| formula | symmetry | system | method | volume [Å³ per atom] | experiment |
|---|---|---|---|---|---|
| Mg2AuGaSe4 | I-42m | at 8 GPa | MS1 | 22.7 | - |
| rhombohedral selenium | R-3 | - | rVV10 | 27.6 | volume 27.51 Å³/atom (diffraction) |
| La2PdSi3 | Pmm2 | +1% biaxial strain in the (001) plane | HSE06 | 22.1 | - |
| BaPtSn | P-6m2 | - | HSE06 | 29.9 | - |
| HgZn3S4 | Cm | at 1.5 GPa | MACE-MPA-0 (machine-learned potential) | 21.4 | - |
| ordered Sn0.125Si0.875 | R3m | - | r2SCAN | 21.7 | - |
| CuAu-ordered InGaP2 | P-4m2 | -0.5% uniaxial strain along [001] | rVV10 | 23.8 | - |
| RbBe2F5 | C2 | - | MS0 | 14.4 | RbBe2F5 (P1): volume 14.31 Å³/atom (diffraction) |
| TiPd5Si4 | P4/mmm | - | r2SCAN+D3(BJ)-ATM | 14.2 | - |
| ordered BeSn0.5Ge0.5P2 | I-4 | - | r2SCAN | 18.7 | - |
| AuPd2Sn | I-4m2 | - | r2SCAN | 16.9 | - |
| CsAgTe | P63/mmc | - | SevenNet-0 (machine-learned potential) | 39.8 | - |
| SiC | Imm2 | at 8 GPa | SCAN0 | 10.7 | SiC (R3m) at ambient pressure: volume 10.33 Å³/atom (diffraction) |
| ScIrCoIn | F-43m | - | optB86b-vdW | 15.7 | - |
| BeHgS2 | P-4m2 | -0.75% uniaxial strain along [001] | PBEsol | 19.0 | - |
| Mg2Cd4S3Se3 | P3m1 | at 1.5 GPa | PBEsol+D3 | 24.4 | - |
| MgZnO2 | P-4m2 | at 3 GPa | PBEsol | 11.6 | - |
| ordered Pd5Zn0.5Cd0.5 | C2/m | - | HSE06 | 15.2 | - |
| BaSr3Te4 | Pm-3m | - | vdW-DF-cx | 38.0 | - |
| ordered Mg0.4Cd0.6S0.2Se0.8 | R3m | +1.5% biaxial strain in the (0001) plane | PET-MAD-S 1.6 (machine-learned potential) | 27.5 | - |
| SrLi2SiTe4 | I-42m | +2.4% biaxial strain in the (001) plane | PBEsol+D3(BJ) | 27.9 | - |
| yttrium sulfide | C2/c | - | r2SCAN | 25.9 | Y2S3 (P21/m): volume 23.57 Å³/atom (293 K, diffraction) |
| ordered In0.25Al0.75P0.75Sb0.25 | Amm2 | - | PET-OMat-S (machine-learned potential) | 24.2 | - |
| TiNi2Al | Fm-3m | - | HSE06 | 12.5 | - |